[r²SCAN] Sr6Bi2AsP (P21/c): E_g (r2SCAN, no SOC) = 1.07 eV
[r²SCAN] SbOSe (C2): E_g (r2SCAN, no SOC) = 1.01 eV
[r²SCAN] Na2MgSn2Se6 (sodium magnesium tin selenide) (C2/m): E_g (r2SCAN, no SOC) = 1.23 eV
[r²SCAN] C14H11N3S (C2): E_g (r2SCAN, no SOC) = 2.52 eV
[r²SCAN] RbIrS2 (rubidium iridium sulfide) (R-3m): E_g (r2SCAN, no SOC) = 1.49 eV
[r²SCAN] CeCu2P2 (cerium copper phosphide) (P-3m1): E_g (r2SCAN, no SOC) = 0.36 eV
[r²SCAN] SrCd2Sb2 (strontium cadmium antimonide) (P-3m1): E_g (r2SCAN, no SOC) = 0.39 eV
[r²SCAN] Li4RhSbO6 (C2): E_g (r2SCAN, no SOC) = 2.64 eV
[r²SCAN] RbAgZnTe2 (rubidium silver zinc telluride) (Cmme): E_g (r2SCAN, no SOC) = 1.93 eV
[r²SCAN] MgGaBr3 (magnesium gallium bromide) (Pnma): E_g (r2SCAN, no SOC) = 2.88 eV
[r²SCAN] MgAl2Br8 (C2/c): E_g (r2SCAN, no SOC) = 4.68 eV
[r²SCAN] AsS2 (C2): E_g (r2SCAN, no SOC) = 1.89 eV
[r²SCAN] NaIn(AsO4)F (C2/c): E_g (r2SCAN, no SOC) = 3.54 eV
[r²SCAN] zircon-type ScVO4 (I41/amd): E_g (r2SCAN, no SOC) = 3.02 eV [observed: optical gap = 3.49 eV (77 K, lowest band of the luminescence excitation spectrum)]
[r²SCAN] C20H14Br2O2 (P-1): E_g (r2SCAN, no SOC) = 3.13 eV
[r²SCAN] Ag4CdGe2S7 (Cc): E_g (r2SCAN, no SOC) = 1.14 eV
[r²SCAN] ZrRhAs (zirconium rhodium arsenide) (F-43m): E_g (r2SCAN, no SOC) = 1.48 eV
[r²SCAN] Rb2SeCl4 (I4/mmm): E_g (r2SCAN, no SOC) = 2.48 eV
[r²SCAN] PtAgTlH6 (P312): E_g (r2SCAN, no SOC) = 1.04 eV
[r²SCAN] BaSr2ZnO4 (Cmcm): E_g (r2SCAN, no SOC) = 3.35 eV
[r²SCAN] Cs3TiF7 (cesium titanium fluoride) (P4/mbm): E_g (r2SCAN, no SOC) = 3.61 eV
[r²SCAN] Cs3Pb2PaTe6 (C2/m): E_g (r2SCAN, no SOC) = 1.30 eV
[r²SCAN] Ba3B2N4 (Immm): E_g (r2SCAN, no SOC) = 1.79 eV
[r²SCAN] C2H7O2N3 (P-1): E_g (r2SCAN, no SOC) = 3.99 eV